Formula & Space group & Functional & Volume [Å³ per atom] & measured \\
\hline
ScSiTe & P-3m1 & r2SCAN+rVV10 & 24 & - \\
NbMoO4 & P-1 & DFT-r2SCAN & 11 & - \\
InVCo$_{2}$ & #225 & DFT-r2SCAN & 13 & - \\
PbSr$_{4}$O$_{5}$ & #79 & HSEsol & 17 & - \\
NaNbN2 & P2/c & DFT-r2SCAN & 12 & - \\
TiZrZn$_{12}$Ba$_{12}$S$_{28}$ & #87 & HSEsol & 24 & - \\
Cs2PoTeO6 & Fm-3m & DFT-r2SCAN & 15 & - \\
SnIn$_{2}$Ni$_{3}$ & #191 & DFT-r2SCAN & 17 & - \\
In$_{2}$Cd$_{13}$Se$_{16}$ & #121 & r2SCAN+rVV10 & 28 & - \\
lanthanum sesquioxide & #167 & DFT-r2SCAN & 18 & La2O3 (Ia-3): volume = 18.62 Å³/atom (diffraction) \\
Sr$_{4}$SiP$_{4}$ & #218 & r2SCAN+rVV10 & 27 & - \\
TaSr$_{2}$TlO$_{6}$ & #14 & DFT-r2SCAN & 14 & - \\